Computed values

HSE12s predicts that a (001)-oriented NbZr4C4 surface (space group I4/m, No. 87) (film thickness 7.0 Å) has a workfunction of 3.62 eV.
rVV10 predicts that Sn_Bi (site 1 of 4) in bismuth monobromide (BiBr) (space group P-1, No. 2) (site fraction 1/16) has a substitution energy E_sub of 0.16 eV.
rev-vdW-DF2 predicts that Sb_Se (site 3 of 4) in VW3Se8 (space group P-6m2, No. 187) (site fraction 1/24) has a substitution energy E_sub of 2.09 eV.
r2SCAN meta-GGA predicts that neutral v_O in VBaAsO6 (space group P312, No. 149) (simulation box of 27 atoms) has a total magnetization of the cell of 2 μ_B and a largest single-site spin moment (m_max) of 0.792 μ_B.
PET-MAD-S 1.6 (machine-learned potential) predicts that Pt2Nb (space group Immm, No. 71) has a volume per atom of 15.9 Å3/atom. Experiment gives Pt2Nb (Immm) a volume of 15.60 Å³/atom (diffraction).
mTASK predicts that a (100)-oriented NiCeSb2 surface (space group P4/nmm, No. 129) (film thickness 13.0 Å) has a workfunction of 3.50 eV.
HSE06 hybrid DFT predicts that a (100)-oriented InAuPd3 surface (space group Cmcm, No. 63) (film thickness 6.9 Å) has a DOS within ~0.2 eV of E_F of 0.306 states/eV per atom.
HISS predicts that Ta_Zr (site 1 of 2) in SnZr6Mg (space group P-6m2, No. 187) (site fraction 1/18) has a DOS within ~0.4 eV of E_F of 0.456 states/eV per atom.
HSE06 hybrid DFT gives neutral V_Pt in AlPd5Pt2 (space group Pbam, No. 55) (simulation box of 32 atoms) a DOS within ~0.4 eV of E_F of 0.684 states/eV per atom.
r2SCAN meta-GGA predicts that a (110)-oriented B2 AlPt surface (film thickness 8.6 Å) has a DOS within ~0.2 eV of E_F of 0.366 states/eV per atom.
MACE-MPA-0 (machine-learned potential) predicts that O_N (site 2 of 8) in Al7InN8 (space group Pm, No. 6) (site fraction 1/16) has a substitution energy E_sub of -1.98 eV.
r2SCAN meta-GGA gives Hg2Zn3Se2Te3 (space group Imm2, No. 44) an electron effective mass m* of 0.06 m₀.
DFT-LDA predicts that a (11-20)-oriented layered hexagonal MoMgN2 surface (film thickness 7.2 Å) has a workfunction of 3.97 eV.
mBEEF predicts that V3WTa2C6 (space group C2/m, No. 12) has a DOS within ~0.4 eV of E_F of 0.467 states/eV per atom.
DFT (PBEsol) predicts that the (010) surface of EuI2 (space group Pbca) (14.8 Å film) has a mean NN distance of 3.185 Å, a slab thickness between the outermost nuclei of 13.42 Å and a shortest interatomic distance d_min of 3.121 Å.
PBEsol+U predicts that N_O (next to 2 Hf and 1 Ti) in hafnium titanate (HfTiO4) (space group P-421m, No. 113) (site fraction 1/16) has a total magnetization of the cell of 0.998 μ_B and a largest single-site spin moment (m_max) of 0.475 μ_B.
GFN1-xTB (tight binding) gives Ge5Si9C2 (space group Pm) a computed energy gap between occupied and unoccupied states of 0.000 eV.
r2SCAN meta-GGA predicts that Rh7Mo (space group Fm-3m, No. 225) has a unit cell dimension a of 7.629 Å.
r2SCAN meta-GGA gives Sn substituting for Sc in delafossite ScCuO2 (space group R-3m) (1 in 13) a total magnetization of the cell of 1 μ_B and a largest single-site spin moment (m_max) of 0.212 μ_B.
DFT-LDA gives the (010) surface of chromium diarsenide (CrAs2) (space group Cmc21, No. 36) (film thickness 22.7 Å) a workfunction of 4.99 eV.
DFT-LDA gives the (10-11) surface of PdCu2Sn4 (space group R-3m) (3.7 Å film) a workfunction of 4.51 eV.
r2SCAN meta-GGA predicts that neutral Ti_Sc (site 2 of 4) in TiHfSc4O10 (space group Cm, No. 8) (simulation box of 48 atoms) has an average outward displacement of the defect's nearest neighbors of -0.093 Å and a largest atomic shift in the host crystal of 0.140 Å.
HSE06 hybrid DFT predicts that a (010)-oriented Ga2In2N3As surface (space group Cm, No. 8) (film thickness 6.8 Å) has an electron affinity (EA) of 4.16 eV.
r2SCAN+rVV10+SOC predicts that Ga_In (12-fold site) in In5ZnCa (space group P4/mmm, No. 123) (site fraction 1/20) has a DOS within ~0.4 eV of E_F of 0.398 states/eV per atom.